First-principles data

CaTaNb2O6 (Cm), on the lattice of BaTaNb2O6; MS2 (remark: doubtful); electronic density of states near the Fermi level (within about 0.2 eV): 0.286 states/eV per atom
rocksalt ScS (Fm-3m), +0.75% (110) biaxial strain; BLYP; electronic density of states near the Fermi level (within about 0.2 eV): 0.614 states/eV per atom; mean Fermi speed: 6.387 10⁵ m/s; strain energy Es: 1.101 meV/atom; mean biaxial stress (tension positive): 1.166 GPa
rocksalt ZrN; r2SCAN; electronic density of states near the Fermi level (within about 0.2 eV): 0.327 states/eV per atom; mean Fermi speed: 10.39 10⁵ m/s; Voigt–Reuss–Hill shear modulus: 157.6 GPa; Young's modulus (Voigt–Reuss–Hill average): 394.4 GPa; C11: 562.3 GPa; C12: 115.6 GPa [measured: shear modulus = 159 GPa (NaCl type), Young's modulus = 340 GPa (sound velocity), C11 = 471 GPa (295 K, neutron scattering), C12 = 88 GPa (rock salt)]
epsilon-W2C; LDA; electronic density of states near the Fermi level (within about 0.2 eV): 0.560 states/eV per atom
WPtS4 (P2/m); PBE; electronic density of states near the Fermi level (within about 0.2 eV): 0.453 states/eV per atom
Ga2AlSb3 (C2/m); LDA; electronic density of states near the Fermi level (within about 0.2 eV): 0.363 states/eV per atom
Ba2BiNbO6 (P4/mmm); r2SCAN; electronic density of states near the Fermi level (within about 0.2 eV): 0.126 states/eV per atom
HfAl (P4/mmm); PBE; electronic density of states near the Fermi level (within about 0.2 eV): 0.738 states/eV per atom; mean Fermi speed: 5.140 10⁵ m/s; Voigt–Reuss–Hill shear modulus: 62.38 GPa; Young's modulus (Voigt–Reuss–Hill average): 157.7 GPa; C11: 185.7 GPa; C12: 74.35 GPa
IrWO5 (Amm2), +2% [010] uniaxial strain; PBE; electronic density of states near the Fermi level (within about 0.2 eV): 0.266 states/eV per atom
AuAl2Bi2 (C2/c), -1% uniaxial strain along [001]; PBEsol; electronic density of states near the Fermi level (within about 0.2 eV): 0.343 states/eV per atom; strain energy Es: 0.553 meV/atom; tension-positive uniaxial stress: -0.915 GPa
Fe3Co (Pm-3m); LAK; electronic density of states near the Fermi level (within about 0.2 eV): 0.857 states/eV per atom; spin polarization near the Fermi level: -69.02 %; largest single-site spin moment (m_max): 2.938 μB
NbPI (P-6m2), P = 1 GPa; rev-vdW-DF2; electronic density of states near the Fermi level (within about 0.2 eV): 0.676 states/eV per atom